Simulation summary

Formula & Symmetry & System & Theory & Result & lab value \\
\hline
TiHfGe$_2$Si$_2$ & F222, No. 22 & - & DFT-PBE & a-axis length 5.059 Å; b 8.662 Å; lattice constant c 8.883 Å; mass per unit volume 7.300 g/cc; avg. NN distance r$_{NN}$ 2.644 Å; minimum interatomic distance 2.633 Å & - \\
Nb4VC2N3 & P-6m2 & - & DFT-PBE & a-axis length 2.964 Å; lattice constant c 14.12 Å & - \\
magnesium titanate (MgTiO$_3$) & - & $\mathrm{Cl_{O}}$ center in a sheet, 1 out of 18 & DFT-PBEsol & a-axis length 5.227 Å; vertical distance between the top and bottom atoms 4.059 Å; average bond length at the dopant site (3 nearest neighbors) 2.757 Å; relative variation of the area per atom 1.860 % & - \\
demicheleite-(Cl) (BiSCl) & Pnma & - & PBE+D3(BJ) & a-axis length 7.778 Å; b 3.986 Å; lattice constant c 9.744 Å & a = 7.75, b = 3.994, c = 9.976 Å (powder X-ray diffraction, on the paper's own axes) \\
MgCa$_2$Li & Fm$\bar{3}$m, No. 225 & $\mathrm{Ag_{Li}}$ center, 1 out of 8 & DFT-PBE & a-axis length 7.919 Å; average bond length at the dopant site (8 nearest neighbors) 3.324 Å; per-atom volume change ΔV/V$_0$ -1.304 % & - \\
HfZrMo4 & F-43m & - & DFT-PBEsol & a-axis length 7.514 Å & - \\
In$_2$Cs$_2$Br$_3$F$_3$ & R3m, No. 160 & - & DFT (LDA) & a-axis length 7.218 Å; lattice constant c 17.31 Å; mass per unit volume 5.053 g/cc; avg. NN distance r$_{NN}$ 2.531 Å; mean bond length at the Cs site for 3-fold coordination 3.246 Å & - \\
GaZn$_2$CuS$_4$ & I$\bar{4}$2m, No. 121 & - & DFT-PBEsol & a-axis length 5.324 Å; lattice constant c 10.59 Å & a = 5.363, c = 10.587 Å (299 K, diffraction) \\
PdPtS$_4$ & P2/m, No. 10 & $\mathrm{Sb_{Pt}}$ center, 1 out of 4 & rev-vdW-DF2 & a-axis length 4.893 Å; b 3.595 Å; lattice constant c 6.234 Å; average bond length at the dopant site (6 nearest neighbors) 2.556 Å; per-atom volume change ΔV/V$_0$ 4.088 % & - \\
Fe9Co7 & Pm-3m & Mn substituting for Fe (next to 8 Fe), 5.56% Mn & DFT-PBEsol & a-axis length 5.626 Å; average bond length at the dopant site (8 nearest neighbors) 2.440 Å; per-atom volume change ΔV/V$_0$ -0.044 % & - \\
GeSi$_4$C$_5$ & P3m1, No. 156 & $\mathrm{In_{Ge}}$ center, 1 out of 4 & DFT-PBEsol & a-axis length 3.116 Å; lattice constant c 12.85 Å; average bond length at the dopant site (4 nearest neighbors) 2.113 Å; per-atom volume change ΔV/V$_0$ 1.621 % & - \\
PtTe & R$\bar{3}$m, No. 166 & - & PBE+D3(BJ) & a-axis length 3.969 Å; lattice constant c 19.66 Å & a = 3.953, c = 19.794 Å (single crystal, 200 K, single-crystal X-ray diffraction) \\
TiMoS4 & R3m & As substituting for S (site 2 of 4), 1 in 16 & r²SCAN+D3(BJ) & a-axis length 3.251 Å; average bond length at the dopant site (3 nearest neighbors) 2.557 Å; per-atom volume change ΔV/V$_0$ -0.567 % & - \\
Ti$_2$HfN$_3$ & I4/mmm, No. 139 & $\mathrm{Zr_{Ti}}$ center, 25% Zr doping & DFT-PBEsol & a-axis length 3.103 Å; lattice constant c 13.15 Å; average bond length at the dopant site (6 nearest neighbors) 2.208 Å; per-atom volume change ΔV/V$_0$ 4.182 % & - \\
TiAg$_2$BaS$_4$ & I222, No. 23 & - & DFT (r2SCAN) & a-axis length 6.553 Å; b 7.203 Å; lattice constant c 8.192 Å; mass per unit volume 4.545 g/cc; avg. NN distance r$_{NN}$ 2.452 Å; minimum interatomic distance 2.279 Å & - \\
ZrZn$_4$P$_2$As$_2$ & P4/mmm, No. 123 & - & DFT-PBE & a-axis length 3.970 Å; lattice constant c 11.49 Å & - \\
Sn$_2$CuAg$_5$ & Pm, No. 6 & - & DFT (r2SCAN) & a-axis length 5.068 Å; b 4.727 Å; lattice constant c 6.036 Å; lattice angle β of the conventional cell 90.19 deg & - \\
cobalt triphosphide skutterudite & - & $\mathrm{Ru_{Co}}$ center, 1 out of 8 & DFT-PBEsol & a-axis length 7.686 Å; average bond length at the dopant site (6 nearest neighbors) 2.288 Å; per-atom volume change ΔV/V$_0$ 1.870 % & - \\
In$_3$P$_2$As & C222$_1$, No. 20 & - & DFT-PBE & a-axis length 6.036 Å; b 18.09 Å; lattice constant c 6.034 Å; mass per unit volume 4.853 g/cc; avg. NN distance r$_{NN}$ 2.598 Å; mean bond length at the As site for 4-fold coordination 2.661 Å & - \\
Si$_2$CGe & Pmn2$_1$, No. 31 & - & DFT-PBEsol & a-axis length 3.261 Å; b 6.460 Å; lattice constant c 5.567 Å; mass per unit volume 3.988 g/cc; avg. NN distance r$_{NN}$ 2.029 Å; minimum interatomic distance 1.922 Å & - \\
GaInO$_3$ & Cm, No. 8 & $\mathrm{N_{O}}$ center (next to 1 Ga and 3 In), 16.7% N doping & DFT-PBE & a-axis length 13.34 Å; b 3.272 Å; lattice constant c 6.155 Å; average bond length at the dopant site (4 nearest neighbors) 2.141 Å; per-atom volume change ΔV/V$_0$ 2.447 % & - \\
CuIrBeLi & F$\bar{4}$3m, No. 216 & $\mathrm{Zn_{Cu}}$ center, 1 out of 8 & DFT (r2SCAN) & a-axis length 5.564 Å; average bond length at the dopant site (8 nearest neighbors) 2.449 Å; per-atom volume change ΔV/V$_0$ 0.733 % & - \\
ZnMg$_2$O$_3$ & P2/m, No. 10 & $\mathrm{Al_{Zn}}$ center, 1 out of 8 & DFT (r2SCAN) & a-axis length 5.185 Å; b 2.998 Å; lattice constant c 7.337 Å; average bond length at the dopant site (6 nearest neighbors) 1.964 Å; per-atom volume change ΔV/V$_0$ 0.691 % & - \\
InScO$_3$ & R$\bar{3}$, No. 148 & $\mathrm{Sn_{In}}$ center (site 2 of 2), 12.5% Sn doping & DFT (r2SCAN) & a-axis length 5.489 Å; lattice constant c 15.24 Å; average bond length at the dopant site (6 nearest neighbors) 2.152 Å; per-atom volume change ΔV/V$_0$ 0.792 % & - \\